DFT results

| formula | space group | case | method | computed smallest direct gap [eV] | measured |
|---|---|---|---|---|---|
| HfO2 | Pca21 | (100) surface, 10.4 Å film | DFT (PBEsol) | 4.116 | bulk HfO2 (monoclinic, P21/c): smallest direct gap 5.61 eV (powder, 300 K, diffuse reflectance) |